Calculated properties

Crystal; Space group; Case; Functional; Atomic volume [Å3/atom]; experiment
NSc2TiZn; P4/mmm, no. 123; -3% uniaxial deformation along [001]; MS-B86bl; 15.8; -
Y2OS2; P21/c; -; r2SCAN meta-GGA; 19.3; volume 19.20 Å³/atom (293 K, diffraction)
HfZr5C6; P6/mmm; -; r2SCAN+D3(BJ); 13.4; -
B2Br3I3; Pm, no. 6; under 8 GPa pressure; vdW-DF3-opt1; 23.9; -
Hg3PbS2Se2; Cmm2, no. 35; -; r2SCAN meta-GGA; 28.8; -
Al5NbRh; P4/mmm, no. 123; -; PET-OMAD-S (machine-learned potential); 15.9; -
rhombohedral graphite (C); R-3m; at 8 GPa; rev-vdW-DF2; 7.8; C (R-3m) at ambient pressure: volume 8.74 Å³/atom (diffraction)
PbGeSi; P-3m1; +1.2% biaxial strain in the (0001) plane; PET-MAD-S 1.6 (machine-learned potential); 26.8; -